Computed values

PBEsol run on CoNi₄Al₅ [P4/mmm, tetragonal], under uniaxial strain of +1% in the [100] direction finished: cell length c = 14.32 Å, mass per unit volume = 6.100 g cm⁻³, mean nearest-neighbour distance = 2.472 Å, minimum distance from Al to its nearest neighbors = 2.461 Å, maximum first-shell bond length around aluminum = 2.482 Å, mean transverse strain ε_trans = -0.357 %
rev-vdW-DF2 run on WMoS2Te2 [P-6m2], -0.8% biaxial strain in the (10-10) plane finished: cell length c = 13.15 Å, mass per unit volume = 7.812 g cm⁻³, mean nearest-neighbour distance = 2.580 Å, minimum distance from Mo to its nearest neighbors = 2.451 Å, maximum first-shell bond length around molybdenum = 2.460 Å, strain along the (10-10) plane normal = 0.420 %
PBE run on PbSn₄Se₅ [I4/mmm, tetragonal], under uniaxial strain of -2.4% in the [100] direction finished: cell length c = 30.48 Å, mass per unit volume = 6.385 g cm⁻³, mean nearest-neighbour distance = 3.006 Å, minimum distance from Se to its nearest neighbors = 2.991 Å, maximum first-shell bond length around selenium = 3.112 Å, mean transverse strain ε_trans = 0.806 %
r²SCAN run on calcite-type ZnCO₃ (remark: doubtful) finished: cell length c = 14.95 Å, Zn-site bond length averaged over the 6 nearest neighbours = 2.109 Å [measured: a = 4.66, c = 14.99 Å (smithsonite)]
r²SCAN run on LiSc₂Ga₂ [P4/mbm, tetragonal], (100) plane strained biaxially by +2.4% finished: cell length c = 4.208 Å, mass per unit volume = 3.980 g cm⁻³, mean nearest-neighbour distance = 2.722 Å, minimum distance from Sc to its nearest neighbors = 2.852 Å, maximum first-shell bond length around scandium = 3.660 Å, strain along the (100) plane normal = -2.280 %
PBEsol run on wurtzite AlAs [P63mc], -2% biaxial strain in the (10-10) plane finished: cell length c = 6.461 Å, mass per unit volume = 3.783 g cm⁻³, mean nearest-neighbour distance = 2.437 Å, minimum distance from As to its nearest neighbors = 2.437 Å, maximum first-shell bond length around arsenic = 2.452 Å, strain along the (10-10) plane normal = 1.428 % [measured: unstrained AlAs (phase not stated): density = 3760 kg/m³ (4 K)]
PBEsol run on CdZnS2 [R3m], -0.5% biaxial strain in the (10-10) plane finished: cell length c = 19.46 Å, mass per unit volume = 4.604 g cm⁻³, mean nearest-neighbour distance = 2.366 Å, minimum distance from S to its nearest neighbors = 2.305 Å, maximum first-shell bond length around sulfur = 2.507 Å, strain along the (10-10) plane normal = 0.513 %
PBE+D3(BJ) run on gray selenium (Se), (10-10) plane strained biaxially by -0.8% finished: cell length c = 5.092 Å, mass per unit volume = 5.448 g cm⁻³, minimum distance from Se to its nearest neighbors = 2.440 Å, maximum first-shell bond length around selenium = 2.444 Å, strain along the (10-10) plane normal = 1.067 % [measured: unstrained Se (grey, P3121): density = 4810 kg/m³, or 4.81 g/cm³; unstrained Se (hexagonal (gray), P3121): c = 4.954 Å]
PBEsol run on ilmenite-type LiNbO3 [R-3], +1.2% biaxial strain in the (10-10) plane finished: cell length c = 14.33 Å, mass per unit volume = 4.382 g cm⁻³, mean nearest-neighbour distance = 1.937 Å, minimum distance from Nb to its nearest neighbors = 1.884 Å, maximum first-shell bond length around niobium = 2.131 Å, strain along the (10-10) plane normal = -0.717 % [measured: unstrained LiNbO3 (R-3): a = 5.212, c = 14.356 Å (powder, Powder X-ray Rietveld refinement); unstrained LiNbO3 (R3c): density = 4700 kg/m³ (single crystal, trigonal 3m)]
LDA run on HfGeSi4N8 [R3m], -2% biaxial strain in the (10-10) plane finished: cell length c = 13.78 Å, mass per unit volume = 6.259 g cm⁻³, mean nearest-neighbour distance = 1.832 Å, minimum distance from Hf to its nearest neighbors = 2.033 Å, maximum first-shell bond length around hafnium = 2.091 Å, strain along the (10-10) plane normal = 1.192 %
PBE run on SrCd2Sb2 [P-3m1], +2.25% biaxial strain in the (10-10) plane finished: cell length c = 8.072 Å, mass per unit volume = 5.703 g cm⁻³, mean nearest-neighbour distance = 3.014 Å, minimum distance from Sb to its nearest neighbors = 2.912 Å, maximum first-shell bond length around antimony = 3.459 Å, strain along the (10-10) plane normal = -1.456 % [measured: unstrained SrCd2Sb2 (P-3m1): a = 4.709, c = 7.822 Å (diffraction)]
PBE+D3(BJ) run on BiSb3Te6 [R3m], +4.5% biaxial strain in the (010) plane finished: cell length c = 62.54 Å, mass per unit volume = 6.534 g cm⁻³, mean nearest-neighbour distance = 3.053 Å, minimum distance from Bi to its nearest neighbors = 3.062 Å, maximum first-shell bond length around bismuth = 3.286 Å
PBEsol run on HgInAlTe₄ [I-4, tetragonal], under uniaxial strain of -1.2% in the [110] direction finished: cell length c = 12.30 Å, mass per unit volume = 6.229 g cm⁻³, mean nearest-neighbour distance = 2.684 Å, minimum distance from Te to its nearest neighbors = 2.631 Å, maximum first-shell bond length around tellurium = 2.825 Å, mean transverse strain ε_trans = 0.287 %
r²SCAN run on beta-tridymite SiO2 [P63/mmc], -1.6% biaxial strain in the (10-10) plane finished: cell length c = 8.405 Å, mass per unit volume = 2.001 g cm⁻³, mean nearest-neighbour distance = 1.592 Å, minimum distance from O to its nearest neighbors = 1.589 Å, maximum first-shell bond length around oxygen = 1.601 Å, strain along the (10-10) plane normal = 1.562 % [measured: unstrained SiO2 (high tridymite, P63/mmc): a = 5.03, c = 8.22 Å (above 200 C); unstrained SiO2 (β2-tridymite (high), P63/mmc): density = 2.22 g/cm³ (high-temperature phase)]
r²SCAN run on KCo₂In₉ [P6/mmm, hexagonal], (10-10) plane strained biaxially by -1.5% finished: cell length c = 4.171 Å, mass per unit volume = 7.167 g cm⁻³, mean nearest-neighbour distance = 2.770 Å, minimum distance from K to its nearest neighbors = 3.761 Å, maximum first-shell bond length around potassium = 4.397 Å, strain along the (10-10) plane normal = 1.027 % [measured: unstrained KCo2In9 (P6/mmm): a = 8.791, c = 4.236 Å (293 K, diffraction)]
r²SCAN run on InPb4Te5 [I4/mmm], -1% uniaxial strain along [100] finished: cell length c = 32.52 Å, mass per unit volume = 7.735 g cm⁻³, mean nearest-neighbour distance = 3.220 Å, minimum distance from Pb to its nearest neighbors = 3.232 Å, maximum first-shell bond length around lead = 3.282 Å, mean transverse strain ε_trans = 0.314 %
PBE run on RuCoNi₂Si₈ [R-3m, rhombohedral], (11-20) plane strained biaxially by +1.2% finished: cell length c = 38.77 Å, mass per unit volume = 5.032 g cm⁻³, mean nearest-neighbour distance = 2.354 Å, minimum distance from Si to its nearest neighbors = 2.314 Å, maximum first-shell bond length around silicon = 3.016 Å, strain along the (11-20) plane normal = -1.191 %
PBEsol run on Ni6BSi2 [P-62m], +1.6% biaxial strain in the (10-10) plane finished: cell length c = 2.858 Å, mass per unit volume = 7.615 g cm⁻³, mean nearest-neighbour distance = 2.209 Å, minimum distance from Si to its nearest neighbors = 2.312 Å, maximum first-shell bond length around silicon = 2.386 Å, strain along the (10-10) plane normal = -1.663 % [measured: unstrained Ni6BSi2 (Fe2P type (C22), P-62m): a = 6.105, c = 2.875 Å]
PBEsol run on Pb2FeNbO6 [P4/mmm] (remark: doubtful) finished: cell length c = 7.907 Å, maximum first-shell bond length around oxygen = 1.980 Å
PBEsol run on KBe₂BO₃F₂ [R32, rhombohedral], under uniaxial strain of +0.8% in the [11-20] direction finished: cell length c = 18.74 Å, mass per unit volume = 2.391 g cm⁻³, mean nearest-neighbour distance = 1.598 Å, minimum distance from B to its nearest neighbors = 1.376 Å, maximum first-shell bond length around boron = 1.377 Å, mean transverse strain ε_trans = -0.276 % [measured: unstrained KBe2BO3F2 (R32): a = 4.427, c = 18.744 Å, density = 2.41 g/cm³ (single crystal)]
PBE run on PtAuIn₂Ge₂ [R-3m, rhombohedral] (remark: doubtful) finished: cell length c = 24.05 Å
PBEsol run on Ta2NbN3 [P-6], +1% biaxial strain in the (10-10) plane finished: cell length c = 2.924 Å, mass per unit volume = 12.09 g cm⁻³, mean nearest-neighbour distance = 2.076 Å, minimum distance from Nb to its nearest neighbors = 2.172 Å, maximum first-shell bond length around niobium = 2.183 Å, strain along the (10-10) plane normal = -0.691 %
r²SCAN+D3(BJ) run on Sn₂ZrS₆ [P-3m1, trigonal] (remark: doubtful) finished: cell length c = 17.70 Å
PBE run on Sn₃Ge₄C [P3m1, trigonal], (10-10) plane strained biaxially by -0.75% finished: cell length c = 13.57 Å, mass per unit volume = 5.562 g cm⁻³, mean nearest-neighbour distance = 2.406 Å, minimum distance from Ge to its nearest neighbors = 2.032 Å, maximum first-shell bond length around germanium = 2.678 Å, strain along the (10-10) plane normal = 0.448 %